According to DFT (PBE), MnSnN₂ [C2/m] (+2.4% biaxial strain parallel to (010), zero out-of-plane strain) has a maximum spin magnetic moment on a single atom of 4.316 μB, a strain energy per atom of 15.07 meV per atom and a mean biaxial stress (tension positive) of 8.264 GPa. According to LDA+U, NaCrO₂ [C2/m] has a maximum spin magnetic moment on a single atom of 2.734 μB. At the PBE+U level, Sr2Co2SnO7 [P-421m] shows a maximum spin magnetic moment on a single atom of 2.940 μB. According to r2SCAN meta-GGA, MnGaNbO₅ [C2/c] has a maximum spin magnetic moment on a single atom of 4.560 μB. According to r2SCAN meta-GGA, CsTlVO3 [Cmcm] has a maximum spin magnetic moment on a single atom of 1.040 μB. At the DFT-LDA level, Hf2ZrMoO8 [Amm2] shows a maximum spin magnetic moment on a single atom of 1.610 μB. According to DFT (PBE), VFe₆Ge₆ [P6/mmm] has a maximum spin magnetic moment on a single atom of 1.950 μB. According to PBE+U, Eu₃Ir₄Pb₄ [I-43m] has a maximum spin magnetic moment on a single atom of 6.760 μB. At the r2SCAN meta-GGA level, V2S3O10 [C2/c] shows a maximum spin magnetic moment on a single atom of 1.880 μB. According to r2SCAN meta-GGA, Li₂ScMnF₇ [Imma] has a maximum spin magnetic moment on a single atom of 4.610 μB. According to r2SCAN meta-GGA, LaTiO₂Te [P4/mmm] (remark: doubtful) has a maximum spin magnetic moment on a single atom of 0.550 μB. According to r2SCAN meta-GGA, Li4NiF7 [Pmn21] has a maximum spin magnetic moment on a single atom of 1.020 μB. According to r2SCAN meta-GGA, NaMnAs [P4/nmm] has a maximum spin magnetic moment on a single atom of 4.022 μB. As measured, it has an ordered moment of 4.01 μB (PbFCl type, for Mn, extrapolated to 0 K). According to r2SCAN meta-GGA, Ni2VCr3O8 [Cm] has a maximum spin magnetic moment on a single atom of 2.840 μB. According to DFT (PBEsol), rhombohedral BiFeO3 [R3c] (+0.75% biaxial strain in the (0001) plane) has a maximum spin magnetic moment on a single atom of 3.621 μB, a strain energy per atom of 1.110 meV per atom and a mean biaxial stress (tension positive) of 2.247 GPa. Experimentally, BiFeO3 (R3c) has an ordered moment of 3.9 μB (for Fe, give or take 0.2, including the spin that spreads onto neighbouring oxygen, at 5 K, by inelastic neutron scattering, on a single crystal). According to PBE+U, EuCu₄P₂ [P4₂/mnm] has a maximum spin magnetic moment on a single atom of 6.660 μB. At the r2SCAN meta-GGA level, CrB₂O₄F [P3₂] shows a maximum spin magnetic moment on a single atom of 2.920 μB. At the r2SCAN meta-GGA level, V2Mn2O3F9 [P1] shows a maximum spin magnetic moment on a single atom of 3.830 μB. According to DFT (PBE), Pb₄MnS₂Te₃ [C2/m] (+3% biaxial strain parallel to (001), zero out-of-plane strain) has a maximum spin magnetic moment on a single atom of 4.694 μB. At the r2SCAN meta-GGA level, LiPbNiF₆ [P-31c] shows a maximum spin magnetic moment on a single atom of 1.660 μB. According to PBE+U, Ba₂SrMn₆O₁₅ [C2/m] has a maximum spin magnetic moment on a single atom of 3.340 μB. According to DFT (PBEsol), Mn₂Ag₃Ni₃ [P-4m2] has a maximum spin magnetic moment on a single atom of 3.866 μB. According to revPBE+U, CdCoF₄ [Cmmm] (moments aligned ferromagnetically) has a maximum spin magnetic moment on a single atom of 2.684 μB. At the r2SCAN meta-GGA level, Na₄Tl₂Fe₃O₆ [C2/c] shows a maximum spin magnetic moment on a single atom of 3.550 μB. According to DFT (PBEsol), FeCl₂ [C2/m] ((001) plane strained biaxially by +1.5%) (remark: not the ground state) has a maximum spin magnetic moment on a single atom of 3.364 μB. In the lab, unstrained FeCl2 (R-3m) shows an ordered moment of 4.2 μB (for Fe, 4.2 K). According to r2SCAN meta-GGA, NaMnGe₂O₆ [C2/c] has a maximum spin magnetic moment on a single atom of 3.770 μB. Experimentally, it has an ordered moment of 1.92 μB (for Mn, 3 K, neutron powder diffraction). At the PBE+U level, Sr₂GdAu₅S₆ [C2/m] shows a maximum spin magnetic moment on a single atom of 6.860 μB. At the r2SCAN meta-GGA level, Nd₂MnO₄ [Fmmm] (using the Nd₂CoO₄ cell parameters) shows a maximum spin magnetic moment on a single atom of 3.113 μB. According to PBE+U, K₂Nb₄Cr₂O₁₃ [C2/m] has a maximum spin magnetic moment on a single atom of 3.700 μB. At the PW91 level, Pb₂TiNbO₆ [P4/mmm] (remark: doubtful) shows a maximum spin magnetic moment on a single atom of 0.000 μB. At the PBE+U level, KBiMnO4 [Pna21] shows a maximum spin magnetic moment on a single atom of 3.010 μB. According to HSEsol, a freestanding sheet of CrCl₃ has a maximum spin magnetic moment on a single atom of 2.945 μB.